First-principles data

HfTiO4 (hafnium titanate) (space group C2/m, monoclinic); MACE-MPA-0 (machine-learned potential); formation enthalpy: -3.45 eV per atom; vs experiment: HfTiO4 (orthorhombic alpha-PbO2 type, disordered, Pbcn): formation enthalpy = -2034 kJ/mol, or -3.513 eV/atom (powder, 298 K, oxide-melt solution calorimetry with tabulated oxide enthalpies)
NbMo3S4Se4 (space group Pm); r2SCAN+D3(BJ); formation enthalpy: -0.95 eV per atom
Hf3S4Se2 (space group C2/m), sheet, 1 layer; PBE+D3(BJ); formation enthalpy: -1.48 eV per atom
Hg2SSe (space group P3m1, trigonal); PET-OMAD-S (machine-learned potential); formation enthalpy: -0.19 eV per atom
YTe3 (yttrium tritelluride) (space group Cmcm, orthorhombic); vdW-DF-cx (remark: doubtful: it includes the strain energy of another functional's geometry); formation enthalpy: -0.98 eV per atom
Ge2Sb2SeS4 (space group Cm, monoclinic); r2SCAN+rVV10 (remark: doubtful: it includes the strain energy of another functional's geometry); formation enthalpy: -0.23 eV per atom
Zn3CdO4 (space group Pm-3m, cubic); PBE+D3(BJ) (remark: doubtful: it includes the strain energy of another functional's geometry); formation enthalpy: -1.16 eV per atom
Pb3ZrHf2O9 (space group Amm2, orthorhombic); GGA-PBEsol; formation enthalpy: -2.63 eV per atom